First-principles data

Compound & Space group & System & measured & Theory & Remark & Result \\
\hline
SnSi7 & R3m & - & - & PET-OMat-S (machine-learned potential) & - & V/N 22.1 Å³/atom \\
Heusler FeCo$_{2}$In & - & - & - & PBEsol & - & mean carrier speed at the Fermi energy 5.653 10⁵ m/s; largest local magnetic moment (spin contribution) 2.793 Bohr magnetons \\
beta-BiI & - & - & volume = 39.78 Å³/atom (diffraction) & PBE+D3(BJ) & - & V/N 39.4 Å³/atom \\
beta-NaS & - & +1.5% biaxial strain in the (11-20) plane & - & SCAN & - & m$_{e}$* 0.52 mₑ \\
Ba2LaTaO6 & R-3 & - & - & PBEsol & - & a-axis length 6.137 Å; lattice constant c 14.70 Å; crystallographic density D$_{x}$ 7.175 g cm⁻³; ⟨d$_{NN}$⟩ 2.179 Å; shortest Ba–X distance (X in the first shell) 2.694 Å; first-shell Ba bond distance (max.) 3.132 Å \\
RuLaBa2O6 & P-1 & uniaxial strain ∥ [100]: +2% & - & PBEsol & - & net magnetic moment μ 0.30 μB per atom \\
PbCaHf$_{2}$O$_{6}$ & P4/mmm, No. 123 & - & - & r2SCAN+rVV10 & - & m$_{e}$* 0.69 mₑ \\
CdZnO$_{2}$ & R3m, No. 160 & -1% biaxial strain in the (11-20) plane & - & PBE & - & a-axis length 3.412 Å; lattice constant c 17.05 Å; crystallographic density D$_{x}$ 6.014 g cm⁻³; ⟨d$_{NN}$⟩ 2.041 Å; shortest Cd–X distance (X in the first shell) 2.184 Å; first-shell Cd bond distance (max.) 2.219 Å \\
Sc$_{2}$InGaS$_{6}$ & R3, No. 146 & - & - & vdW-DF-cx & - & m$_{e}$* 1.13 mₑ \\
SnPb$_{3}$S$_{2}$Se$_{2}$ & - & 2D slab & - & HSE06 & doubtful & electron affinity (EA) 2.82 eV \\
CdSn$_{5}$O$_{6}$ & Cm, No. 8 & - & - & LDA & without LO-TO splitting & highest Γ-point phonon frequency 551 1/cm \\
CrMn$_{2}$AlN & P4/mmm, No. 123 & - & - & PBE & - & N(E) within ~0.2 eV of E$_{F}$ 0.866 states/eV per atom; spin polarization near the Fermi level -7.09 %; largest local magnetic moment (spin contribution) 1.660 Bohr magnetons \\
ScAlO3 & P4/mbm & - & - & PBEsol & - & hole conductivity effective mass (directional harmonic mean) 0.683 mₑ \\
MgCu2O4 & Fd-3m & - & - & PBE & - & formation energy per atom -1.03 eV per atom \\
cubic perovskite PbZrO$_{3}$ & - & - & - & SevenNet-0 (machine-learned potential) & - & ΔE (vs. Pbam phase) 57.28 meV atom⁻¹ \\
Li$_{2}$KInF$_{6}$ & Fm$\bar{3}$m, No. 225 & - & - & PET-MAD-S 1.6 (machine-learned potential) & - & formation energy per atom -2.58 eV per atom \\